First-principles data

Calculations on KLiTe (P4/nmm, No. 129) with DFT-PBEsol yield a unit-cell edge length a of 4.777 Å, a c lattice constant of 7.654 Å, a crystallographic density Dx of 3.301 g cm⁻³, a mean nearest-neighbour distance of 3.058 Å and a mean bond length at the Te site for 4-fold coordination of 2.834 Å. When it is measured, a = 4.839 Å (Guinier X-ray powder diffraction). With DFT-PBEsol, we obtain for B2 RuGa a unit-cell edge length a of 2.991 Å, a crystallographic density Dx of 10.60 g cm⁻³ and a mean nearest-neighbour distance of 2.590 Å. When RuGa (Pm-3m) is measured, a = 3.01 Å (CsCl type). With DFT-PBEsol, we obtain for L10 NiCu a unit-cell edge length a of 2.465 Å, a c lattice constant of 3.547 Å, a crystallographic density Dx of 9.418 g cm⁻³ and a mean nearest-neighbour distance of 2.465 Å. With DFT-PBEsol, we obtain for CsNaS (P4/nmm, No. 129) (under 0.5 GPa) a unit-cell edge length a of 4.711 Å, a c lattice constant of 7.763 Å, a crystallographic density Dx of 3.624 g cm⁻³, a mean nearest-neighbour distance of 3.037 Å, a shortest Na–X distance (X in the first shell) of 2.808 Å and a longest Na bond length in the first coordination shell of 2.808 Å. When CsNaS (P4/nmm) at ambient pressure is measured, a = 4.821, c = 7.856 Å (diffraction). Calculations on AlB2N2P (P3m1, No. 156) (ε_biax = -1.5% in the (0001) plane) with DFT-r2SCAN yield a unit-cell edge length a of 2.943 Å, a c lattice constant of 7.456 Å, a crystallographic density Dx of 3.195 g cm⁻³, a mean nearest-neighbour distance of 1.649 Å and an out-of-plane strain normal to (0001) of 0.477 %. With DFT-PBEsol, we obtain for wurtzite zinc sulfide a unit-cell edge length a of 3.778 Å, a c lattice constant of 6.202 Å, a crystallographic density Dx of 4.220 g cm⁻³, a mean nearest-neighbour distance of 2.317 Å, a shortest Zn–X distance (X in the first shell) of 2.317 Å and a longest Zn bond length in the first coordination shell of 2.320 Å. In the lab, it shows a = 3.81, c = 6.26 Å (wurtzite) and a density of 4.09 g/cm³ (wurtzite 2H, X-ray density). Calculations on cadmium metaarsenate (CdAs2O6) (P-31m, No. 162) (+0.75% uniaxial strain parallel to [0001]) with DFT-PBEsol yield a unit-cell edge length a of 4.874 Å, a c lattice constant of 4.925 Å, a crystallographic density Dx of 5.870 g cm⁻³, a mean nearest-neighbour distance of 1.903 Å, a shortest As–X distance (X in the first shell) of 1.851 Å and a longest As bond length in the first coordination shell of 1.851 Å. Measurements on unstrained CdAs2O6 (PbSb2O6 type, P-31m) find a = 4.83, c = 4.87 Å. Calculations on hexagonal hafnium diboride with DFT-PBEsol yield a unit-cell edge length a of 3.128 Å, a c lattice constant of 3.445 Å, a crystallographic density Dx of 11.38 g cm⁻³, a mean nearest-neighbour distance of 2.036 Å, a shortest Hf–X distance (X in the first shell) of 2.496 Å and a longest Hf bond length in the first coordination shell of 2.496 Å. In the lab, it shows a = 3.141, c = 3.47 Å (ZrB2 type, hexagonal, X-ray diffraction) and a density of 11.19 g/cm³ (hexagonal, theoretical density). With DFT-PBEsol, we obtain for zinc-blende CdS (F-43m) (+1.2% uniaxial strain along [111]) a unit-cell edge length a of 5.842 Å, a crystallographic density Dx of 4.814 g cm⁻³, a mean nearest-neighbour distance of 2.529 Å, a shortest S–X distance (X in the first shell) of 2.529 Å, a longest S bond length in the first coordination shell of 2.533 Å and an average transverse strain of -0.372 %. Experiment gives unstrained CdS (cubic, F-43m) a density of 4.82 g/cm³. Experiment gives unstrained CdS (zincblende, F-43m) a = 5.82 Å (synthetic). With DFT-r2SCAN, we obtain for magnesite (magnesium carbonate) a unit-cell edge length a of 4.634 Å, a c lattice constant of 14.89 Å, a crystallographic density Dx of 3.033 g cm⁻³ and a mean nearest-neighbour distance of 1.450 Å. As measured, it has a = 4.633, c = 15.013 Å (magnesite, single crystal, natural crystal) and a density of 3 g/cm³ (magnesite, specific gravity). Calculations on Hf2TaC2N (P-3m1, No. 164) with DFT-PBEsol yield a unit-cell edge length a of 3.199 Å, a c lattice constant of 7.797 Å, a crystallographic density Dx of 13.84 g cm⁻³ and a mean nearest-neighbour distance of 2.250 Å. Calculations on LiZnPS4 (I-4) with DFT-PBEsol yield a unit-cell edge length a of 5.723 Å, a c lattice constant of 8.891 Å, a crystallographic density Dx of 2.640 g cm⁻³ and a mean nearest-neighbour distance of 2.143 Å. Measurements on it find a = 5.738, c = 8.914 Å (diffraction). With DFT-PBEsol, we obtain for B1 niobium carbide a unit-cell edge length a of 4.448 Å, a crystallographic density Dx of 7.918 g cm⁻³ and a mean nearest-neighbour distance of 2.224 Å. Measurements on NbC (Fm-3m) find a = 4.458 Å (fcc) and a density of 7.83 g/cm³. With DFT-PBEsol, we obtain for TiRuAgAl (I-4m2, No. 119) a unit-cell edge length a of 3.735 Å, a c lattice constant of 8.507 Å, a crystallographic density Dx of 7.943 g cm⁻³ and a mean nearest-neighbour distance of 2.641 Å. Calculations on zeta′-Au5Sn with DFT-PBEsol yield a unit-cell edge length a of 5.093 Å, a c lattice constant of 14.32 Å, a crystallographic density Dx of 17.09 g cm⁻³ and a mean nearest-neighbour distance of 2.898 Å. In experiments on it, a = 5.092, c = 14.333 Å (diffraction) and the density is 16300 kg/m³ (ζ'). Calculations on MgZn2S3 (I-4m2, No. 119) with DFT-PBEsol yield a unit-cell edge length a of 3.848 Å, a c lattice constant of 16.44 Å, a crystallographic density Dx of 3.428 g cm⁻³ and a mean nearest-neighbour distance of 2.347 Å. With DFT-r2SCAN, we obtain for CoNiSi4 (R-3m) a unit-cell edge length a of 3.768 Å, a c lattice constant of 18.49 Å, a crystallographic density Dx of 5.038 g cm⁻³ and a mean nearest-neighbour distance of 2.290 Å. With DFT-PBEsol, we obtain for rock-salt scandium monosulfide (Fm-3m, No. 225) a unit-cell edge length a of 5.152 Å, a crystallographic density Dx of 3.741 g cm⁻³, a mean nearest-neighbour distance of 2.576 Å and a mean bond length at the S site for 6-fold coordination of 2.576 Å. In experiments on ScS (Fm-3m), a = 5.166 Å (diffraction) and the density is 3.66 g/cm³ (x-ray). With DFT-PBEsol, we obtain for Al3PAs2 (P3m1, No. 156) a unit-cell edge length a of 3.970 Å, a c lattice constant of 9.725 Å, a crystallographic density Dx of 3.275 g cm⁻³, a mean nearest-neighbour distance of 2.414 Å, a shortest Al–X distance (X in the first shell) of 2.374 Å and a longest Al bond length in the first coordination shell of 2.460 Å. Calculations on sodium oxide (Na2O) (Fm-3m, No. 225) (under 2.5 GPa) with DFT-PBEsol yield a unit-cell edge length a of 5.445 Å, a crystallographic density Dx of 2.551 g cm⁻³, a mean nearest-neighbour distance of 2.358 Å, a shortest Na–X distance (X in the first shell) of 2.358 Å, a longest Na bond length in the first coordination shell of 2.358 Å and a volume change of -4.511 %. Experiment gives Na2O (Fm-3m) at ambient pressure a density of 2.395 g/cm³. Experiment gives Na2O (fluorite, Fm-3m) at ambient pressure a = 5.55 Å (X-ray diffraction). With DFT-r2SCAN, we obtain for cristobalite-type boron arsenate (under 6 GPa) a unit-cell edge length a of 4.288 Å, a c lattice constant of 6.824 Å, a crystallographic density Dx of 3.963 g cm⁻³, a mean nearest-neighbour distance of 1.500 Å, a shortest B–X distance (X in the first shell) of 1.462 Å and a longest B bond length in the first coordination shell of 1.462 Å. Experiment gives BAsO4 (H0_7, I-4) at ambient pressure a = 4.468, c = 6.81 Å. Experiment gives BAsO4 (I-4) at ambient pressure a density of 3.64 g/cm³. With DFT-PBEsol, we obtain for zircon-type lutetium orthovanadate (I41/amd, No. 141) a unit-cell edge length a of 7.018 Å, a c lattice constant of 6.187 Å, a crystallographic density Dx of 6.320 g cm⁻³, a mean nearest-neighbour distance of 1.798 Å, a shortest V–X distance (X in the first shell) of 1.709 Å and a longest V bond length in the first coordination shell of 1.709 Å. Measurements on LuVO4 (I41/amd) find a = 7.025, c = 6.235 Å (powder) and a density of 6.266 g/cm³ (zircon-type, single crystal, 296 K, X-ray density, single-crystal X-ray diffraction). Calculations on rock-salt yttrium arsenide with DFT-PBEsol yield a unit-cell edge length a of 5.749 Å, a crystallographic density Dx of 5.728 g cm⁻³, a mean nearest-neighbour distance of 2.874 Å and a mean bond length at the Y site for 6-fold coordination of 2.874 Å. In experiments on it, a = 5.786 Å (diffraction) and the density is 5.59 g/cm³ (cubic). Calculations on AgAl (I41/amd, No. 141) with DFT-PBEsol yield a unit-cell edge length a of 3.978 Å, a c lattice constant of 8.210 Å, a crystallographic density Dx of 6.896 g cm⁻³ and a mean nearest-neighbour distance of 2.813 Å. With DFT-PBEsol, we obtain for wurtzite boron phosphide a unit-cell edge length a of 3.183 Å, a c lattice constant of 5.280 Å, a crystallographic density Dx of 2.996 g cm⁻³, a mean nearest-neighbour distance of 1.954 Å, a shortest B–X distance (X in the first shell) of 1.954 Å and a longest B bond length in the first coordination shell of 1.975 Å. As measured, BP (cubic, F-43m) has a density of 2.97 g/cm³ (theoretical density). With DFT-PBEsol, we obtain for Ti2Ag (I4/mmm, No. 139) a unit-cell edge length a of 2.900 Å, a c lattice constant of 11.85 Å, a crystallographic density Dx of 6.789 g cm⁻³, a mean nearest-neighbour distance of 2.808 Å, a shortest Ti–X distance (X in the first shell) of 2.769 Å and a longest Ti bond length in the first coordination shell of 2.900 Å. When it is measured, a = 2.95 Å (MoSi2 type (C11b)). Calculations on NiAl2 (P-3m1, No. 164) with DFT-PBEsol yield a unit-cell edge length a of 2.781 Å, a c lattice constant of 6.048 Å, a crystallographic density Dx of 4.617 g cm⁻³ and a mean nearest-neighbour distance of 2.454 Å. With DFT-r2SCAN, we obtain for NiSi3P4 (I-42m) (+2% biaxial strain in the (001) plane) a unit-cell edge length a of 5.267 Å, a c lattice constant of 10.18 Å, a crystallographic density Dx of 3.140 g cm⁻³, a mean nearest-neighbour distance of 2.211 Å, a shortest Ni–X distance (X in the first shell) of 2.165 Å and a longest Ni bond length in the first coordination shell of 2.165 Å. Experiment gives unstrained NiSi3P4 (tetragonal famatinite type, I-42m) a = 5.155, c = 10.345 Å (300 K, powder XRD). Calculations on B3 zinc oxide (under 10 GPa) with DFT-PBEsol yield a unit-cell edge length a of 4.461 Å, a crystallographic density Dx of 6.087 g cm⁻³, a mean nearest-neighbour distance of 1.932 Å, a shortest Zn–X distance (X in the first shell) of 1.932 Å, a longest Zn bond length in the first coordination shell of 1.932 Å and a volume change of -5.772 %. When ZnO (hexagonal (6mm), P63mc) at ambient pressure is measured, the density is 5.68 g/cm³ (single crystal). When ZnO (zinc-blende, F-43m) at ambient pressure is measured, a = 4.47 Å. With DFT-PBEsol, we obtain for rutile germanium dioxide (P42/mnm, No. 136) (ε_biax = +1% in the (001) plane) a unit-cell edge length a of 4.475 Å, a c lattice constant of 2.868 Å, a crystallographic density Dx of 6.050 g cm⁻³, a mean nearest-neighbour distance of 1.883 Å, a shortest Ge–X distance (X in the first shell) of 1.883 Å and a longest Ge bond length in the first coordination shell of 1.943 Å. Experiment gives unstrained GeO2 (rutile, P42/mnm) a = 4.39, c = 2.86 Å. Experiment gives unstrained GeO2 (tetragonal, P42/mnm) a density of 6.24 g/cm³. With DFT-PBEsol, we obtain for B11 ZrAg (P4/nmm) (+2.4% uniaxial strain along [110]) a unit-cell edge length a of 3.487 Å, a c lattice constant of 6.440 Å, a crystallographic density Dx of 8.446 g cm⁻³, a mean nearest-neighbour distance of 2.868 Å, a shortest Zr–X distance (X in the first shell) of 2.887 Å and a longest Zr bond length in the first coordination shell of 3.487 Å. In experiments on unstrained ZrAg (P4/nmm), a = 3.468, c = 6.603 Å (diffraction). Calculations on CaMg2As2 (P-3m1) (at 1 GPa) with DFT-PBEsol yield a unit-cell edge length a of 4.315 Å, a c lattice constant of 6.987 Å, a crystallographic density Dx of 3.516 g cm⁻³, a mean nearest-neighbour distance of 2.707 Å, a shortest As–X distance (X in the first shell) of 2.627 Å and a longest As bond length in the first coordination shell of 3.026 Å. Experimentally, CaMg2As2 (Al2CaSi2 type, P-3m1) at ambient pressure has a = 4.34, c = 7.13 Å (X-ray diffraction) and a density of 3.4 g/cm³ (X-ray density).